Computed values

vacancy-ordered double perovskite rubidium hexabromostannate(IV) [Fm-3m] was studied in hybrid DFT (HSE06), where its energy of formation equals -1.33 eV per atom. Within DFT (r2SCAN), chalcopyrite copper indium disulfide [I-42d] is found to have a volume of 21.2 Å³ per atom. When it is measured, the volume is 21.04 Å³/atom (diffraction).